Computed values

Cu₃MgCa₂As₄ in C222, no. 21, Ag_Cu center (4-fold site), 1 in 9 by LDA (remark: doubtful: it includes the strain energy of another functional's geometry) -> substitution energy -0.17 eV
Ti2MoAl3 in Cmmm by HSE06 -> theoretical bandgap 0.00 eV
GaPd₄La₂As₃ in C222, no. 21, Ag_Pd center (site 3 of 3), 1 in 12 by MS-PBEl -> DOS within ~0.4 eV of E_F 0.441 states/eV per atom
In₃Sc₃Y₂N₈ in C2/m, no. 12, Pb_Y center, 1 in 4 by PET-MAD-S 1.6 (machine-learned potential) -> substitution energy 5.90 eV
silicon monotelluride in P3̄m1, no. 164, sheet, 4 layers by rVV10 (remark: doubtful) -> cleavage energy 0.39 J m⁻²
ReMo₃S₅Se₃ in Cm, no. 8 by HISS -> DOS within ~0.4 eV of E_F 0.182 states/eV per atom
Tl₂SeCl₂Br₄ in I4/m, no. 87, Br_Cl[0] center, 36-atom cell by HSE06 -> theoretical widest gap in the density of states around E_F 2.378 eV, theoretical energy gap between occupied and unoccupied states 2.378 eV
MgNiIn5 in P4/mmm, neutral In vacancy (11-fold site), 28-atom cell, from the pure elements by PET-OMat-S (machine-learned potential) -> E_form 0.37 eV
monazite-type lanthanum arsenate, V_As[0] center, 24-atom cell by GW (G0W0 from r2SCAN) -> theoretical widest gap in the density of states around E_F 4.387 eV, theoretical energy gap between occupied and unoccupied states 4.387 eV
VYO₃ in Pnma, no. 62, (001)-oriented surface, 5.2 Å film by HSE12s -> theoretical bandgap 3.21 eV; vs lab value: bulk VYO3 (orthorhombic perovskite, G-type spin and C-type orbital order, Pnma): band gap 1.5 eV (single crystal, 10 K, reflectivity with Kramers-Kronig analysis)
Bi2Te3 in R3m, sheet, 3 layers by LDA -> directionally averaged hole effective mass (harmonic mean) 0.209 m₀
Cu₃SrGe₂ in C2/m, no. 12, (100)-oriented surface, 14.2 Å film by PBEsol -> theoretical bandgap 0.00 eV
chromium disulfide in R3m, no. 160, P_S center (site 1 of 2), 1 in 32 by HSE06+D3(BJ) (remark: doubtful: it includes the strain energy of another functional's geometry) -> substitution energy 1.83 eV
alpha-Zr₂N₂S by r2SCAN -> formation energy from the elements -2.02 eV per atom
CuAgSr in P6̄m2, no. 187, (112̄0)-oriented surface, 13.4 Å film by mBEEF -> DOS within ~0.2 eV of E_F 0.356 states/eV per atom
NiCu2Zn3 in P4/mmm, (110) surface, 5.6 Å film by PBEsol (remark: doubtful) -> DOS within ~0.2 eV of E_F 0.395 states/eV per atom
PtEr in Pnma, no. 62 by HSEsol -> net magnetic moment μ 1.55 μB/atom
SnZn₂Mg₃ in P4/mmm, no. 123, Zn_Sn[0] center, 54-atom cell, from the pure elements by r2SCAN+rVV10 (remark: doubtful) -> E_form 0.45 eV
Ga₅Rh₆Sc in C2/m, no. 12, Zn_Ga center (site 3 of 3), 1 in 15 by PBEsol -> DOS within ~0.4 eV of E_F 0.323 states/eV per atom
Sc₄AsTe₄ in C2/m, no. 12, V_Te[0] center (4-fold site), 27-atom cell by MGGAC -> DOS within ~0.4 eV of E_F 0.452 states/eV per atom
Ag4Zn3 in Cmmm, neutral Zn vacancy, 28-atom cell by HSE06 -> DOS within ~0.4 eV of E_F 0.263 states/eV per atom
Rb₄FrH₅ in Immm, no. 71, (100)-oriented surface, 8.5 Å film by HSE06 -> conduction band minimum below the vacuum level 0.73 eV
Al₃Co₂ in R3̄m, no. 166 by HSE06 -> net magnetic moment μ 0.65 μB/atom
Fr3HBrF in C2/m by HSE06 -> theoretical bandgap 3.24 eV
AgCsCl₃ in I4/mmm, no. 139, V_Ag[0] center (6-fold site), 40-atom cell, from the pure elements by r2SCAN+SOC -> E_form 1.85 eV
RbEuS2O8 in C2/c, N substituting for O (site 2 of 4), 1 in 32 by HISS (remark: doubtful) -> theoretical widest gap in the density of states around E_F 2.330 eV
AgBaSi in P2₁3, no. 198, (001)-oriented surface, 10.2 Å film by PBEsol -> surface energy σ 0.83 J m⁻²
MoCr4 in I4/m, neutral Mo vacancy, 25-atom cell by LDA (remark: doubtful: the average over energy may be far from the value at the Fermi level itself, and can even change the other way) -> DOS within ~0.4 eV of E_F 0.844 states/eV per atom
Ca4AuAgN2 in Amm2 by r2SCAN -> lattice parameter a 4.905 Å, b 3.558 Å, c-axis lattice parameter 18.22 Å, D_calc 5.150 g cm⁻³, mean nearest-neighbour (NN) spacing 2.507 Å, minimum distance between any two atoms 2.387 Å
Rh2O3(II)-type Fe2O3 in Pbcn, Cl substituting for O (site 1 of 2), 1 in 24 by r2SCAN+rVV10 (remark: doubtful: the moment doesn't fit the electron count, so bands are partly filled on this k-mesh) -> theoretical energy gap between occupied and unoccupied states 0.000 eV
Mn₃Ge in I4/mmm, no. 139, V_Mn[0] center (site 2 of 2), 32-atom cell by PBEsol -> DOS within ~0.4 eV of E_F 0.767 states/eV per atom, spin polarisation near the Fermi level -33.18 %, cell spin magnetic moment 6.039 Bohr magnetons, maximum site-projected spin moment 2.674 Bohr magnetons
Al₄CuIr₃ in P4/mmm, no. 123, V_Ir[0] center (site 2 of 2), 32-atom cell by PBEsol -> DOS within ~0.4 eV of E_F 0.235 states/eV per atom